zinc blende CdS by PBEsol -> mean atomic volume 24.8 Å^3/atom; vs observed: volume = 24.81 Å³/atom (diffraction)
InGa2As2Sb (Cm) by r2SCAN+SOC -> mean atomic volume 26.7 Å^3/atom
RhB (P-6m2) by r²SCAN -> mean atomic volume 10.4 Å^3/atom
Cu2TiAs2 (P-3m1) by LDA -> mean atomic volume 15.2 Å^3/atom
Pt5AlGe (P4/mmm) by PET-OMat-S (machine-learned potential) -> mean atomic volume 16.0 Å^3/atom
NaBeAs (P63/mmc) by MS0 -> mean atomic volume 18.6 Å^3/atom; vs observed: volume = 18.85 Å³/atom (diffraction)
WPd2Ag (P4/mmm) by HSE06 -> mean atomic volume 15.5 Å^3/atom
Al4AsS3 (I4/mmm), +1.2% strain applied along the [001] axis by TM -> mean atomic volume 17.0 Å^3/atom